ordered HgS0.8Te0.2 (space group I-4m2) by r2SCAN meta-GGA -> average volume per atom 27.9 Å3/atom
Cu3Co3V2 (space group C2/m) by DFT (PBEsol) -> shortest bond length from Co to its first coordination sphere 2.370 Å, longest center-to-vertex distance in the Co coordination polyhedron 2.682 Å
WGe2O6 (space group C222) by r2SCAN meta-GGA -> electronic DOS in a window of about ±0.2 eV centered on the Fermi energy 0.189 states/eV per atom
NiYbSb half-Heusler, +2.4% biaxial strain in the (001) plane, other dimensions held by DFT (PBEsol) -> mean nearest-neighbour (NN) spacing 2.755 Å, shortest bond length from Ni to its first coordination sphere 2.755 Å, longest center-to-vertex distance in the Ni coordination polyhedron 2.755 Å
ZnSiN2 (space group R3m) by PET-OMat-S+D3(BJ) (machine-learned potential) -> C44 76.86 GPa
wurtzite ZnSe (space group P63mc) by MACE-MPA-0 (machine-learned potential) -> average volume per atom 23.8 Å3/atom [measured: volume = 22.39 Å³/atom (diffraction)]
Hg6SSe3Te2 (space group P3m1) by DFT-LDA -> average volume per atom 29.4 Å3/atom
ZrTiSi2 (space group Pmn21), -1% uniaxial strain along [001] by DFT (PBEsol) -> average volume per atom 15.8 Å3/atom
SiH (space group P-3m1), -3% biaxial strain in the (0001) plane by PET-MAD-S 1.6+D3(BJ) (machine-learned potential) (remark: without LO-TO splitting) -> top zone-centre optical mode 2204 cm^-1
GaAl3As4 (space group Pm), +0.75% shear strain between [001] and [100] by PBEsol+D3(BJ) -> electron effective mass 0.10 m₀
MoNbTa2C2 (space group P3m1) by DFT (PBEsol) -> electronic DOS in a window of about ±0.2 eV centered on the Fermi energy 0.339 states/eV per atom
GeInSb3Te7 (space group P3m1) by rev-vdW-DF2 -> computed energy gap 0.00 eV
NbTaCN (space group P3m1), +0.75% uniaxial strain along [0001] by PET-MAD-S 1.6 (machine-learned potential) -> average volume per atom 13.6 Å3/atom
ordered Mg0.5Hg0.5Se0.5Te0.5 (space group R3m) by PET-OMat-S (machine-learned potential) -> compression modulus 38 GPa
ordered Sn0.5Si0.5O2 (space group Cmmm), -1% biaxial strain in the (001) plane by SCAN -> average volume per atom 9.7 Å3/atom
MgPbZnS3 (space group Imm2) by DFT (PBE) -> electron effective mass 0.34 m₀
YCr3Fe9 (space group Imm2) by DFT (PBE) -> length of lattice vector a 4.677 Å, b lattice parameter 8.327 Å, unit-cell edge length c 8.370 Å
Ru3NbO8 (space group Cmmm), -2% biaxial strain in the (100) plane by DFT (PBE) -> length of lattice vector a 6.744 Å, b lattice parameter 6.650 Å, unit-cell edge length c 5.705 Å, ρ_calc 6.803 g/cc, mean nearest-neighbour (NN) spacing 1.952 Å, shortest bond length from O to its first coordination sphere 1.900 Å
ordered CdSe0.5Te0.5 (space group P3m1), at 8 GPa by bond-order (force field) (remark: without LO-TO splitting) -> top zone-centre optical mode 259 cm^-1
ordered CuGa0.5Al0.5O2 (space group P-3m1), -2% biaxial strain in the (0001) plane by DFT (PBEsol) -> ΔE vs. the undeformed cell 9.004 meV per atom, average in-plane normal stress (+ tensile, − compressive) -6.818 GPa
La2CoO4 (space group I4/mmm) by SevenNet-l3i5 (machine-learned potential) -> Hill-averaged shear modulus GH 38.36 GPa, Young's modulus (Voigt–Reuss–Hill average) 104.2 GPa, C11 182.5 GPa, C12 78.15 GPa, C13 96.24 GPa, C33 201.0 GPa
PtRu5NbTa (space group Pmm2) by AM05 -> electronic DOS in a window of about ±0.2 eV centered on the Fermi energy 0.909 states/eV per atom
SnZrS2Se2 (space group P3m1), +2% uniaxial strain along [1-100] by PBE+D3(BJ) -> average volume per atom 23.8 Å3/atom
Co4NiSi10 (space group C2/m) by r2SCAN meta-GGA -> average volume per atom 12.6 Å3/atom
SnGeSeTe (space group R3m), +1% biaxial strain in the (11-20) plane by PET-OMat-S (machine-learned potential) -> average volume per atom 28.9 Å3/atom
Ga2BP3 (space group Imm2), +1.5% biaxial strain in the (001) plane by PBEsol+D3(BJ) -> orientationally averaged effective hole mass (harmonic average) 0.241 m₀
Ti2IrPdSi4 (space group Pm), +1.5% biaxial strain in the (001) plane by DFT (PBE) -> average volume per atom 14.8 Å3/atom
IrCu (space group Cmmm) by DFT-LDA -> electronic DOS in a window of about ±0.2 eV centered on the Fermi energy 1.075 states/eV per atom, ⟨vF⟩ 3.841 10⁵ m/s
ZnK4CSe (space group R3m), -3% biaxial strain in the (0001) plane by DFT-LDA -> ΔE vs. the undeformed cell 7.952 meV per atom, average in-plane normal stress (+ tensile, − compressive) -1.591 GPa
TiWTaN3 (space group P-6) by DFT (PBEsol) -> formation enthalpy -1.21 eV/atom
AlCuNb2 (space group Pmmm) by LAK -> electronic DOS in a window of about ±0.2 eV centered on the Fermi energy 0.509 states/eV per atom, ⟨vF⟩ 4.293 10⁵ m/s
Heusler SnMnNi2, +1.6% biaxial strain in the (111) plane by DFT-LDA -> net magnetic moment μ 0.93 μ_B/atom [measured: unstrained SnMnNi2 (Fm-3m): saturation moment per atom = 1.012 μB (saturation magnetisation)]